How well do first-principles methods describe Heusler YPd2Pb (Fm-3m)?

Debye temperature. Calculations give 192.5 K with PET-OMAD-S (machine-learned potential), 186 K with DFT (r2SCAN) and 193.5 K with DFT (PBEsol). In the lab it is 198 K (calorimetric, specific heat) and 173 K (calorimetric, low-temperature Cp/T analysis).

Band gap. Calculations give 0.00 eV with DFT (r2SCAN), 0.00 eV with DFT (PBEsol), 0.00 eV with r2SCAN+rVV10 and 0.00 eV with DFT (PBE). Measurements give 0 eV (BiF3 type, a metal, no gap).

Volume. Calculations give 19.48 Å³/atom with PET-OMAD-S (machine-learned potential), 20.55 Å³/atom with DFT (PBE), 19.71 Å³/atom with r2SCAN+rVV10, 19.5 Å³/atom with DFT (PBEsol) and 20.02 Å³/atom with DFT (r2SCAN). In the lab it is 19.46 Å³/atom (diffraction).